* vacancy-ordered double perovskite Rb2PdBr6 (Fm-3m): r²SCAN V/N 31.9 A^3/atom [measured: volume = 27.94 Å³/atom (diffraction)]
* tetragonal ZrTaIr2 (P4/mmm): GGA-PBE modulus of rigidity (G) 71 GPa, E 192 GPa
* orthorhombic Cu2CoCl6 (Pnnm): r2SCAN+rVV10 maximum magnetic moment on an individual atom 2.63 μB, saturation magnetization 0.32 T
* Li4NCl (R-3m): r²SCAN density ρ 1.71 g/cm3, decomposition energy ΔEd (compound minus competing phases) -7 meV per atom, cohesive energy Ec 3.07 eV/atom
* tetragonal NaLiSO4 (I-4): DD-r2SCANH calculated bandgap energy 10.67 eV
* Ta4TeBr (P4mm): r2SCAN+rVV10 density ρ 12.21 g/cm3, decomposition energy ΔEd (compound minus competing phases) 203 meV per atom, cohesive energy Ec 6.39 eV/atom, DOS at the Fermi level 0.42 per eV per atom
* rhombohedral CaGa4N4 (R-3m): r²SCAN calculated bandgap energy 1.69 eV
* cubic Ni3Sb4O6F6 (I-43m): r2SCAN+U magnetic moment per atom 0.00 Bohr magnetons per atom
* tetragonal LaAuOTe (P4/nmm): r2SCAN+rVV10 density ρ 9.19 g/cm3, cohesive energy Ec 5.35 eV/atom
* orthorhombic K2Al2As2O7 (Imm2): r2SCAN+rVV10 formation energy per atom -2.31 eV/atom
* tetragonal Rb2CaTa2O7 (I4/mmm): r2SCAN+rVV10 magnetic moment per atom 0.00 Bohr magnetons per atom
* orthorhombic Eu2IrGa (Amm2): r²SCAN modulus of rigidity (G) 20 GPa, E 52 GPa
* tetragonal CoNi2Pt (P4/mmm): r²SCAN V/N 12.0 A^3/atom
* hexagonal Na2BaSn (P63mc): HSE magnetic moment per atom 0.00 Bohr magnetons per atom
* monoclinic NaMgZr2F11 (C2/m): r²SCAN calculated bandgap energy 6.90 eV
* CdI2-type MgI2 (P-3m1): r2SCAN+rVV10 density ρ 4.49 g/cm3, decomposition energy ΔEd (compound minus competing phases) -654 meV per atom, cohesive energy Ec 2.80 eV/atom [measured: density = 4.48 g/cm³ (C6), cohesive energy = 180 kcal/mol]